Simulation summary

* Ba₂MgAs₂ (Ibam): DFT (PBEsol) volume 31.3 Å³/atom
* MnRh₂Ni₆ (C2/m): DFT (PBEsol) volume 11.3 Å³/atom
* HgMgSeTe (R3m): DFT (r2SCAN) volume 31.4 Å³/atom
* C₄H₆Cl₁₀Si₄ (P-1), P = 2 GPa: PET-OMAD-S+D3(BJ) (machine-learned potential) volume 15.6 Å³/atom; vs observed: C4H6Cl10Si4 (P-1) at ambient pressure: volume 18.94 Å³/atom (293 K, diffraction)
* NaTe (P6₃/mmc), P = 0.5 GPa: AM05 (remark: doubtful: the cell's symmetry or starting geometry may have kept it from a lower structure) volume 31.9 Å³/atom
* Ca₅Au₄Mg (P4/mmm): SOGGA volume 24.0 Å³/atom
* Nb₂V₂C₃N (R-3m): DFT (PBEsol) volume 9.8 Å³/atom
* Hf₃ZrN₄O₂ (Amm2): DFT (PBEsol) volume 17.1 Å³/atom
* Ga₄Al₄Sb₅As₃ (P3m1), -2.25% (11-20) biaxial strain: DFT (PBEsol) volume 25.8 Å³/atom
* C₄O₆ (P2₁/c): rVV10 volume 11.1 Å³/atom
* Hf2Pb2C (R-3m): DFT (PBEsol) volume 20.6 Å³/atom
* In7Te (Fm-3m), +1.5% uniaxial strain along [110]: DFT (PBEsol) (remark: doubtful: the k-mesh, or the interpolation on it, may be too coarse) volume 26.8 Å³/atom
* ScGaAl₂O₆ (P-3m1): SevenNet-l3i5+D3(BJ) (machine-learned potential) volume 10.1 Å³/atom
* BaAs₂H₈ (C2/m): HSE06+D3 (remark: doubtful: it relaxed to a cell whose proportions differ from the given one's by over 8%) volume 16.5 Å³/atom
* TiNiCo₂ (P4/mmm), P = 7.5 GPa: MACE-MPA-0 (machine-learned potential) volume 11.4 Å³/atom
* Co₄Cu (R-3m): DFT (PBEsol) volume 10.6 Å³/atom
* TaPd₇ (Fm-3m): SevenNet-0 (machine-learned potential) volume 15.5 Å³/atom
* C₃₈H₂₂ (P2₁/c), P = 1 GPa: PET-MAD-S 1.6+D3(BJ) (machine-learned potential) volume 9.6 Å³/atom; vs observed: C38H22 (P21/c) at ambient pressure: volume 10.64 Å³/atom (173 K, diffraction)
* SrO₂ (Pnma): DFT (PBEsol) volume 17.1 Å³/atom; vs observed: SrO2 (I4/mmm): volume 13.76 Å³/atom (diffraction)
* HfZr₂N (Immm), -1.5% (001) biaxial strain: DFT (r2SCAN) volume 17.7 Å³/atom
* PbCdSnSe3 (P3m1): hybrid DFT (HSE06) volume 26.5 Å³/atom
* CrC (Fm-3m), -1% biaxial strain in the (001) plane: DFT (PBEsol) volume 8.1 Å³/atom
* MoS₂ (P4₂/mnm): DFT (r2SCAN) volume 18.5 Å³/atom; vs observed: MoS2 (R3m): volume 17.68 Å³/atom (diffraction)
* IrSn₂ (Fm-3m), +1.5% (110) biaxial strain: MS1 volume 21.4 Å³/atom; vs observed: unstrained IrSn2 (Fm-3m): volume 21.22 Å³/atom (diffraction)
* MnFe₄Co₄Ni (P4mm): MEAM (force field) volume 11.5 Å³/atom
* LaInTeSe (Pm): DFT (r2SCAN) volume 29.4 Å³/atom
* Hf₄Zr₂FeAs₂ (Amm2), [010] axis strained uniaxially by -2%: MACE-MPA-0 (machine-learned potential) volume 18.7 Å³/atom
* PbAl₂SnO₆ (Amm2): DFT (PBEsol) volume 11.3 Å³/atom
* Ga₄P₃Bi (I-42m): hybrid DFT (HSE06) volume 22.7 Å³/atom
* Sc4SeSTe4 (Pm): rev-vdW-DF2 volume 27.6 Å³/atom
* MoB4 (Immm): optB88-vdW volume 8.6 Å³/atom
* C₃H₃BrN₂O₃ (P2₁/m), -0.5% (001) biaxial strain: r2SCAN+rVV10 volume 11.3 Å³/atom